First-principles data

| crystal | symmetry | method | result | measured |
|---|---|---|---|---|
| AlGeTe | R-3m | HSE | calculated smallest direct band-gap energy E_g,dir 1.26 eV | - |
| Sr3Sc4O9 | R3 | HSE | calculated smallest direct band-gap energy E_g,dir 5.11 eV | - |
| wurtz-stannite CdAg2GeS4 | - | HSE | calculated smallest direct band-gap energy E_g,dir 1.79 eV | CdAg2GeS4 (Pna21): optical gap = 2.32 eV (at an unstated temperature, by diffuse reflectance spectroscopy) |
| chalcopyrite silver thioaluminate | I-42d | HSE | calculated smallest direct band-gap energy E_g,dir 3.17 eV; calculated band gap with SOC 3.16 eV | band gap = 3.13 eV (single crystal, room-temperature gap), band gap = 3.13 eV (chalcopyrite) |